Simulation summary

1. ScHf2Cr9 (space group #166): GGA-PBEsol average volume per atom 13.8 Å³/atom
2. AgInS2 (space group #166), under 4 GPa pressure: GGA-PBEsol average volume per atom 18.3 Å³/atom; vs expt.: AgInS2 (R-3m) at ambient pressure: volume 19.76 Å³/atom (diffraction)